Simulation summary

Task: estimate the DFT-PBE result for rorisite (CaFCl) (P4/nmm).
Answer: ε_s 12

Task: estimate the DFT-PBE result for ScAlGa2N4 (R3m) (+1.6% biaxial strain in the (0001) plane).
Answer: ε_s 78

Q: What does DFT-PBE give for zinc blende MgTe?
A: The ε_s is 8.
As measured, MgTe (β, wurtzite, P63mc) has a static permittivity of 6.1.

Task: estimate the DFT (LDA) result for 4H-SiC (P63mc, hexagonal) (biaxial ε_∥ = +2.25%, (0001) plane).
Answer: ε_s 11
Experiment gives unstrained SiC (4H, P63mc) a static permittivity of 9.7 (300 K).

Q: What does DFT-PBEsol give for calcite-type ZnCO3 (biaxial ε_∥ = +0.5%, (0001) plane)?
A: The ε_s is 10.
In the lab, unstrained ZnCO3 (smithsonite, R-3c) shows a static permittivity of 9.5.

Q: What does DFT-PBE give for tetragonal SrHfO3 ([100] axis strained uniaxially by +0.75%)?
A: The ε_s is 41.
When unstrained SrHfO3 (Pnma) is measured, the static permittivity is 28 (single crystal).

Q: What does DFT-PBEsol give for macedonite (PbTiO3)?
A: The ε_s is 78.
Experiment gives PbTiO3 (P4mm) a static permittivity of 200 (ceramic, approximate).

Q: What does DFT-PBE give for marcasite-type OsSb2 (remark: doubtful)?
A: The ε_s is 36.

Task: estimate the DFT-PBEsol result for Ba2F3Cl (R3m).
Answer: ε_s 7

Task: estimate the DFT-PBE result for AlNbO4 (P-4m2).
Answer: ε_s 186
Experimentally, AlNbO4 (C2/m) has a static permittivity of 12 (ceramic, at microwave frequency).

Q: What does DFT-PBEsol give for TaSbO5 (Pm) (-4.5% biaxial strain in the (001) plane, other dimensions held)?
A: The ε_s is 15.

Task: estimate the DFT-PBE result for phenacite-type Ge3N4 (starting from the P63 structure).
Answer: ε_s 10
Experimentally, Ge3N4 (phase not stated) has a static permittivity of 6.5 (film).

Q: What does DFT-PBEsol give for ThGeO4 (I41/amd, tetragonal) (-3% strain along [100], no Poisson relaxation)?
A: The ε_s is 14.

Task: estimate the DFT-PBEsol result for AlBN2 (P3m1, trigonal) ([0001] axis strained uniaxially by +1.2%).
Answer: ε_s 10

Q: What does DFT-PBEsol give for TiSiC2 (P3m1, trigonal) (biaxial ε_∥ = +0.75%, (0001) plane) (remark: doubtful)?
A: The ε_s is 23.

Task: estimate the DFT-PBE result for ordered ZnS0.5Se0.5 (P-4m2, tetragonal).
Answer: ε_s 10

Task: estimate the DFT-PBE result for ordered GaP0.5As0.5 (P3m1, trigonal) (remark: doubtful).
Answer: ε_s 14

Q: What does DFT-PBE give for ZnSiN2 (P3m1) (remark: doubtful)?
A: The ε_s is 11.

Task: estimate the DFT-PBE result for Mg2ZnO3 (P-3m1, trigonal) (+3% strain along [0001], no Poisson relaxation).
Answer: ε_s 18

Task: estimate the DFT-PBEsol result for ordered Hf0.5Zr0.5O2 (P-4m2, tetragonal) (-3% biaxial strain in (001), no Poisson relaxation).
Answer: ε_s 29
When Hf0.5Zr0.5O2 (orthorhombic Pca2_1 (ferroelectric), Pca21) is measured, the static permittivity is 32 (film, 10 nm, 300 K, capacitance-electric field measurement).

Task: estimate the DFT-PBEsol result for CdZn2S2Se (I-4m2, tetragonal) (+2% strain along [100], no Poisson relaxation) (remark: doubtful).
Answer: ε_s 10

Task: estimate the r²SCAN+D3(BJ)-ATM result for rock-salt MgS (Fm-3m) (at 10 GPa).
Answer: ε_s 10
In experiments on MgS (rock salt, Fm-3m) at ambient pressure, the static permittivity is 11.

Q: What does PBE+D3(BJ) give for MoSeTe (P-6m2, hexagonal) (remark: doubtful)?
A: The ε_s is 18.

Task: estimate the DFT-PBEsol result for ordered Mg0.5Zn0.5O (P4mm, tetragonal) ([001] axis strained uniaxially by -0.75%).
Answer: ε_s 16